r²SCAN run on Fe8PdGa7Te8O48 in C2, no. 5 finished: B0 = 185 GPa
HSEsol run on La7Ga16ZrO36 in P1, no. 1 finished: cell volume per atom = 12.6 A^3/atom
r²SCANh run on Ca7AgPd8Te8O48 in P-1, no. 2 (remark: the magnetic order is undecided) finished: magnetic moment = 0.01 Bohr magnetons per atom
r²SCAN run on LaAu in Pnma, no. 62 finished: volumetric mass density = 10.12 g/cm3, energy above the convex hull of competing phases = -73 meV atom⁻¹, cohesive energy = 4.56 eV per atom, electronic density of states at the Fermi level N(EF) = 0.69 per eV per atom
r²SCAN run on NbGe(210) in Pnma, no. 62 finished: work function φ = 4.24 eV
r²SCAN+rVV10 run on SrCuGe3 in I4mm, no. 107 finished: B0 = 75 GPa
r²SCAN run on CaLaCu4(112) in Immm, no. 71 finished: surface formation energy = 0.92 J m⁻²
RPBE run on Y3InO(100) in Pm-3m, no. 221 finished: H adsorption energy (RPBE) = -0.79 eV
r²SCAN run on Y4P3Se in I4/mmm, no. 139 finished: volumetric mass density = 4.74 g/cm3, energy above the convex hull of competing phases = 9 meV atom⁻¹, cohesive energy = 5.62 eV per atom, electronic density of states at the Fermi level N(EF) = 0.20 per eV per atom
r²SCAN run on LiSb3O8 in C2/c, no. 15 finished: volumetric mass density = 6.19 g/cm3, cohesive energy = 4.30 eV per atom
r²SCAN+U run on Sc3MoO6 in R-3, no. 148 finished: cell volume per atom = 12.1 A^3/atom
r²SCAN run on Ba2O(SO4) in C2/m, no. 12 finished: formation energy per atom = -2.50 eV per atom
a hybrid's calculation of manganese's light (HSE06 ΔSCF on r²SCAN+U's structure, scaled to measurement) run on Ca2Sn3O8 in C2/m, no. 12 finished: photon energy of Mn(II) emission = 2.028 eV
r²SCAN run on V6SiC4 in P63/mmc, no. 194, rich: C finished: E_surf for the lowest-energy termination of the most easily formed face in the C-rich limit = 2.48 J m⁻², WF of the most easily formed facet in its most stable termination at the carbon-rich chemical potential limit = 4.55 eV
the study of a defect (r²SCAN, against HSE06's band edges, with one trapped carrier's self-interaction removed) run on tetragonal barium titanate, substitutional Lu on the Ti site finished: defect formation energy at mid-gap under the most favorable growth conditions = 0.06 eV, defect formation energy at mid-gap on the lowest-energy site under the most favorable growth conditions = 0.06 eV
GGA-PBEsol run on Sr7Bi16TiO48 in P-31m finished: modulus of rigidity = 35 GPa, elastic modulus = 93 GPa
r²SCAN run on Al8SbAs7(100) in F-43m, no. 216 finished: surface formation energy = 1.12 J m⁻²
r²SCAN run on Sc8Sb4Te3(20-1) in C2/m, no. 12 finished: surface formation energy = 0.51 J m⁻²
r²SCAN run on potassium tetrabromozincate in P21/m, no. 11 finished: formation energy per atom = -1.61 eV per atom
r²SCAN run on Mg5Rh2 in P63/mmc, no. 194 finished: cell volume per atom = 18.1 A^3/atom [measured: volume = 18.09 Å³/atom (diffraction)]
r²SCAN run on Mg2CoGa3 in Cmcm (remark: the magnetic order is undecided) finished: site magnetic moment (max.) = 0.77 μ_B, volume magnetization μ0M = 0.00 T, abs((N_↑ − N_↓)/(N_↑ + N_↓)) at EF = 0.00 %, energy of the lowest non-ferromagnetic order relative to the ferromagnetic state = -3 meV per magnetic atom
r²SCAN run on MgNbPt2 in Fm-3m, no. 225 finished: magnetic moment = 0.00 Bohr magnetons per atom
r²SCAN run on ScNiCu2 in R-3m, no. 166 finished: modulus of rigidity = 52 GPa, elastic modulus = 138 GPa
r²SCAN run on Li2Ta4O11 in R-3c finished: B0 = 170 GPa
r²SCAN+rVV10 run on HgGa4Sb4Te in R3m, no. 160, neutral vacant Hg site finished: M_tot(with vacancy) − M_tot(pristine) = 0.00 μ_B
r²SCAN run on CdNiAlO4 in C2/c, no. 15 finished: modulus of rigidity = 58 GPa, elastic modulus = 157 GPa
r²SCAN+U, scaled to measurement run on hexagonal TlZnF3 finished: r²SCAN+U emission energy Eem of Mn²⁺ = 2.16 eV
r²SCAN run on Sr23Hf4OsO32 in Cmmm, no. 65 finished: cell volume per atom = 17.2 A^3/atom
the study of adsorption in HSE06+D4 (starting from r²SCAN+rVV10's structures) run on Mg3ZnTe4(100) in P-43m, no. 215 finished: ΔE_O* (HSE06+D4) = 0.83 eV, ΔE_S* (HSE06+D4) = 0.14 eV, oxygen adsorption energy minus sulfur adsorption energy using HSE06 with the D4 dispersion correction = 0.692 eV
r²SCAN run on NaCl-type cadmium sulfide, Ga interstitial finished: partial atomic volume of a single added Ga atom = 35.3 Å3, net cell magnetic moment change ΔM for one added Ga atom = 0.00 μ_B
r²SCAN run on HgCd4Te5(312) in I-4, no. 82 finished: surface formation energy = 0.25 J m⁻²
RPBE run on FeGa4 in Im-3m, (110) surface finished: H adsorption energy (RPBE) = -0.27 eV, E_ads of OH (RPBE) = -0.69 eV, relative adsorption energy Ead(H) − Ead(OH) at the RPBE level = 0.42 eV